Task: estimate the DFT-r2SCAN result for TaCoCuAl (P4mm).
Answer: in-plane ρλ product 8.890 10⁻¹⁶ Ω m² and ρλ along the c-axis 28.06 10⁻¹⁶ Ω m²

Task: estimate the DFT-r2SCAN result for niobium carbide (P-6m2).
Answer: in-plane ρλ product 6.571 10⁻¹⁶ Ω m² and ρλ along the c-axis 8.920 10⁻¹⁶ Ω m²

Task: estimate the DFT-PBEsol result for silver (Fm-3m) (-3% biaxial strain in the (001) plane).
Answer: in-plane ρλ product 8.319 10⁻¹⁶ Ω m², ρλ along the c-axis 8.185 10⁻¹⁶ Ω m² and mean biaxial stress (tension positive) -3.675 GPa

Q: What does DFT-r2SCAN give for Pd2CuSb (P3m1)?
A: The in-plane ρλ product is 11.79 10⁻¹⁶ Ω m² and the ρλ along the c-axis is 22.49 10⁻¹⁶ Ω m².

Task: estimate the DFT-PBEsol result for TaWC (P3m1) (on the lattice of TaNbC).
Answer: in-plane ρλ product 11.65 10⁻¹⁶ Ω m² and ρλ along the c-axis 10.28 10⁻¹⁶ Ω m²

Q: What does DFT-PBEsol give for rock-salt YS (Fm-3m) (-1.6% biaxial strain in the (001) plane)?
A: The in-plane ρλ product is 9.329 10⁻¹⁶ Ω m², the ρλ along the c-axis is 9.793 10⁻¹⁶ Ω m², the E_strain is 9.834 meV atom⁻¹ and the mean biaxial stress (tension positive) is -5.028 GPa.

Task: estimate the DFT-r2SCAN result for TaNbSi2 (P-6m2).
Answer: in-plane ρλ product 12.73 10⁻¹⁶ Ω m² and ρλ along the c-axis 8.070 10⁻¹⁶ Ω m²

Task: estimate the DFT-r2SCAN result for B1 hafnium nitride (+3% uniaxial strain along [001], other dimensions held).
Answer: in-plane ρλ product 6.580 10⁻¹⁶ Ω m², ρλ along the c-axis 7.086 10⁻¹⁶ Ω m², E_strain 17.42 meV atom⁻¹ and uniaxial stress (tension positive) 15.25 GPa

Q: What does DFT-PBEsol give for MoTaNbC3 (I4mm)?
A: The in-plane ρλ product is 6.706 10⁻¹⁶ Ω m², the ρλ along the c-axis is 19.04 10⁻¹⁶ Ω m², the Poisson's ratio (Voigt–Reuss–Hill average) is 0.244, the vL (polycrystal) is 7.655 km/s, the S-wave velocity of the polycrystalline material is 4.456 km/s and the ΘD (elastic) is 667.5 K.

Task: estimate the DFT-PBEsol result for rock-salt TiN (Fm-3m) (+2% uniaxial strain along [111]).
Answer: in-plane ρλ product 5.865 10⁻¹⁶ Ω m², ρλ along the c-axis 6.285 10⁻¹⁶ Ω m², E_strain 4.852 meV atom⁻¹ and uniaxial stress (tension positive) 8.670 GPa

Task: estimate the DFT-PBEsol result for dicalcium nitride (R-3m) (-0.75% biaxial strain in the (0001) plane).
Answer: in-plane ρλ product 21.79 10⁻¹⁶ Ω m², ρλ along the c-axis 244.3 10⁻¹⁶ Ω m², E_strain 1.091 meV atom⁻¹ and mean biaxial stress (tension positive) -1.028 GPa

Task: estimate the DFT-r2SCAN result for α-NiS (P63/mmc) (at 10 GPa).
Answer: in-plane ρλ product 15.22 10⁻¹⁶ Ω m² and ρλ along the c-axis 7.124 10⁻¹⁶ Ω m²

Q: What does DFT-r2SCAN give for PdTe2 (P-3m1)?
A: The in-plane ρλ product is 13.54 10⁻¹⁶ Ω m² and the ρλ along the c-axis is 15.70 10⁻¹⁶ Ω m².

Q: What does DFT-r2SCAN give for NiCuAl (I4mm)?
A: The in-plane ρλ product is 7.185 10⁻¹⁶ Ω m² and the ρλ along the c-axis is 7.899 10⁻¹⁶ Ω m².

Task: estimate the DFT-PBE result for hcp magnesium.
Answer: in-plane ρλ product 9.790 10⁻¹⁶ Ω m², ρλ along the c-axis 8.801 10⁻¹⁶ Ω m², Voigt–Reuss–Hill shear modulus 22.11 GPa, polycrystalline Young's modulus (Hill) 55.66 GPa, elastic constant C11 67.16 GPa and elastic constant C12 25.82 GPa
Experimentally, it has a shear modulus of 16.2 GPa (polycrystal, drawn, annealed), a Young's modulus of 44.7 GPa (hexagonal, 298 K), a C11 of 59.74 GPa (single crystal, 298 K, adiabatic, ultrasonic pulse) and a C12 of 26.2 GPa (experimental value quoted from the AIP Handbook).

Q: What does WC give for body-centered cubic lithium (-1.6% biaxial strain in the (001) plane)?
A: The in-plane ρλ product is 9.409 10⁻¹⁶ Ω m² and the ρλ along the c-axis is 9.452 10⁻¹⁶ Ω m².

Q: What does DFT-r2SCAN give for L12 Pt3In (Pm-3m) (-1.5% biaxial strain in the (001) plane, other dimensions held)?
A: The in-plane ρλ product is 9.152 10⁻¹⁶ Ω m², the ρλ along the c-axis is 9.867 10⁻¹⁶ Ω m², the E_strain is 11.49 meV atom⁻¹ and the mean biaxial stress (tension positive) is -7.911 GPa.

Task: estimate the DFT-r2SCAN result for Rb (Im-3m) (+2.4% biaxial strain in the (111) plane).
Answer: in-plane ρλ product 27.04 10⁻¹⁶ Ω m², ρλ along the c-axis 27.13 10⁻¹⁶ Ω m², E_strain 1.652 meV atom⁻¹ and mean biaxial stress (tension positive) 0.120 GPa

Q: What does r2SCAN+D3(BJ) give for AlB2-type scandium diboride?
A: The in-plane ρλ product is 9.870 10⁻¹⁶ Ω m² and the ρλ along the c-axis is 12.10 10⁻¹⁶ Ω m².

Q: What does PW91 give for BaAu2 (P6/mmm)?
A: The in-plane ρλ product is 20.01 10⁻¹⁶ Ω m² and the ρλ along the c-axis is 37.15 10⁻¹⁶ Ω m².

Q: What does DFT-PBEsol give for AuCu2In (P3m1)?
A: The in-plane ρλ product is 11.84 10⁻¹⁶ Ω m², the ρλ along the c-axis is 11.50 10⁻¹⁶ Ω m², the Poisson's ratio (Voigt–Reuss–Hill average) is 0.402, the vL (polycrystal) is 3.623 km/s, the S-wave velocity of the polycrystalline material is 1.464 km/s and the ΘD (elastic) is 197.1 K.

Task: estimate the DFT (LDA) result for TaC2 (P6/mmm).
Answer: in-plane ρλ product 4.438 10⁻¹⁶ Ω m² and ρλ along the c-axis 4.078 10⁻¹⁶ Ω m²

Q: What does DFT-r2SCAN give for alpha-tantalum hemicarbide?
A: The in-plane ρλ product is 24.07 10⁻¹⁶ Ω m² and the ρλ along the c-axis is 19.66 10⁻¹⁶ Ω m².

Task: estimate the DFT-r2SCAN result for Ti2Mo2CN (I-4m2).
Answer: in-plane ρλ product 10.78 10⁻¹⁶ Ω m², ρλ along the c-axis 11.85 10⁻¹⁶ Ω m², Poisson's ratio (Voigt–Reuss–Hill average) 0.318, vL (polycrystal) 6.649 km/s, S-wave velocity of the polycrystalline material 3.436 km/s and ΘD (elastic) 491.6 K